Calculated properties

DFT-HSE06 run on sodium lead manganese chloride Na2PbMnCl6 (R3, rhombohedral), substitutional Au on the Mn site, 1 in 4 (remark: doubtful: the run may have ended in a false, metastable or unconverged electronic or spin state) finished: calculated widest band gap in the vicinity of the Fermi level = 2.955 eV, calculated occupied-unoccupied gap = 0.000 eV
B1WC run on hafnium zirconium oxide Hf3ZrO8 (Amm2, orthorhombic), neutral O vacancy (site 4 of 6), 24-atom cell finished: calculated widest band gap in the vicinity of the Fermi level = 3.129 eV, calculated occupied-unoccupied gap = 2.359 eV
DFT-HSE06 run on In5AlP4As2 (Pm, monoclinic), neutral P on the As site (next to 2 Al and 2 In), 24-atom cell finished: calculated widest band gap in the vicinity of the Fermi level = 1.329 eV, calculated occupied-unoccupied gap = 1.329 eV
sX-LDA run on C3NH5Br, free-standing 2D crystal finished: calculated widest band gap in the vicinity of the Fermi level = 4.875 eV, calculated occupied-unoccupied gap = 4.875 eV
r2SCAN0 run on α-copper(II) orthovanadate (P-1, triclinic), substitutional Bi on the vanadium site, 1 in 4 (remark: doubtful) finished: calculated widest band gap in the vicinity of the Fermi level = 3.382 eV, calculated occupied-unoccupied gap = 3.382 eV, net magnetic moment of the simulation cell (spin only) = 4 μ_B, largest local spin magnetic moment μ_spin = 0.791 μ_B; vs expt.: undoped Cu3V2O8 (P-1): band gap 2.18 eV (powder, diffuse reflectance)
DFT-HSE06 run on Cd2HgSeTe2 (C2, monoclinic), substitutional Sb on the Te site, 1 in 8 finished: calculated widest band gap in the vicinity of the Fermi level = 0.604 eV, calculated occupied-unoccupied gap = 0.000 eV
vdW-DF-C09 run on manganese tetrachloride (MnCl4) (C2/c, monoclinic), neutral Cl self-interstitial, 30-atom cell (remark: doubtful) finished: calculated widest band gap in the vicinity of the Fermi level = 0.616 eV
DFT-HSE06 run on beryllium cadmium zinc sulfide Be3CdZn3S7 (R3m, rhombohedral), neutral Zn on the Be site (site 1 of 3), 42-atom cell finished: calculated widest band gap in the vicinity of the Fermi level = 2.997 eV, calculated occupied-unoccupied gap = 2.997 eV
DFT-HSE06 run on gallium aluminum antimonide Ga5Al3Sb8 (Cmm2, orthorhombic) finished: calculated widest band gap in the vicinity of the Fermi level = 1.040 eV, calculated occupied-unoccupied gap = 1.040 eV
GW (G₀W₀@r2SCAN) run on wurtzite InP (P63mc) finished: calculated widest band gap in the vicinity of the Fermi level = 1.282 eV, calculated occupied-unoccupied gap = 1.282 eV; vs expt.: InP (P63mc): band gap 1.42 eV (nanostructure, 300 K, photoluminescence)
DFT-PBEsol run on Ag4Hg2Sn2S5ClSe2 (P1, triclinic), middle pair finished: calculated widest band gap in the vicinity of the Fermi level = 0.228 eV, calculated occupied-unoccupied gap = 0.228 eV
RS-DDH run on HgZn5S4Te2 (R3, rhombohedral), neutral Hg on the S site (site 1 of 2), 24-atom cell finished: calculated widest band gap in the vicinity of the Fermi level = 1.440 eV, calculated occupied-unoccupied gap = 1.440 eV
PBE0-1/3 run on Na2SiTeO6 (R3) finished: calculated widest band gap in the vicinity of the Fermi level = 7.046 eV, calculated occupied-unoccupied gap = 7.046 eV
DFT-HSE06 run on Mg4SnSiO8 (C2/m, monoclinic) finished: calculated widest band gap in the vicinity of the Fermi level = 5.003 eV, calculated occupied-unoccupied gap = 5.003 eV
DFT (LDA) run on In6P5As (C2, monoclinic), neutral In vacancy (site 1 of 3), 36-atom cell finished: calculated widest band gap in the vicinity of the Fermi level = 0.355 eV, calculated occupied-unoccupied gap = 0.000 eV
TPSSh run on CaZn2TeO6 (R3, rhombohedral), substitutional Cu on the Zn site (site 1 of 2), 1 in 8 finished: calculated widest band gap in the vicinity of the Fermi level = 2.252 eV, calculated occupied-unoccupied gap = 2.252 eV, net magnetic moment of the simulation cell (spin only) = 1 μ_B, largest local spin magnetic moment μ_spin = 0.684 μ_B
HISS run on silver orthotellurate (Ag6TeO6) (R-3, rhombohedral), neutral Ag vacancy, 26-atom cell finished: calculated widest band gap in the vicinity of the Fermi level = 1.536 eV, calculated occupied-unoccupied gap = 0.000 eV, net magnetic moment of the simulation cell (spin only) = 1 μ_B, largest local spin magnetic moment μ_spin = 0.131 μ_B
DFT-HSE06 run on cesium bismuth oxide CsBiO2 (C2/c, monoclinic) finished: calculated widest band gap in the vicinity of the Fermi level = 3.422 eV, calculated occupied-unoccupied gap = 3.422 eV
N12 run on cesium rhenium oxide Cs3ReO5 (Cmcm, orthorhombic), neutral O vacancy (site 2 of 3), 36-atom cell finished: calculated widest band gap in the vicinity of the Fermi level = 2.032 eV, calculated occupied-unoccupied gap = 0.741 eV
DD-RSH-CAM run on tantalum niobium oxide TaNbO5 (P2/m, monoclinic), neutral Ta on the Nb site, 28-atom cell finished: calculated widest band gap in the vicinity of the Fermi level = 4.204 eV, calculated occupied-unoccupied gap = 4.204 eV
DD-PBE0 run on indium copper hafnium selenide InCuHfSe3 (Cmcm, orthorhombic) finished: calculated widest band gap in the vicinity of the Fermi level = 0.868 eV, calculated occupied-unoccupied gap = 0.868 eV
optB86b-vdW run on In4Al4P5Sb3 (Pm), neutral P-on-Sb antisite (next to 1 Al and 3 In), 64-atom cell finished: calculated widest band gap in the vicinity of the Fermi level = 0.324 eV, calculated occupied-unoccupied gap = 0.324 eV
HISS run on SrTlSCl (R3m, rhombohedral), substitutional Se on the S site, 1 in 7 finished: calculated widest band gap in the vicinity of the Fermi level = 3.775 eV, calculated occupied-unoccupied gap = 3.775 eV
AM05 run on magnesium lead fluoride MgPbF6 (R-3, rhombohedral), substitutional Bi on the Pb site, 1 in 4 finished: calculated widest band gap in the vicinity of the Fermi level = 4.068 eV, calculated occupied-unoccupied gap = 0.192 eV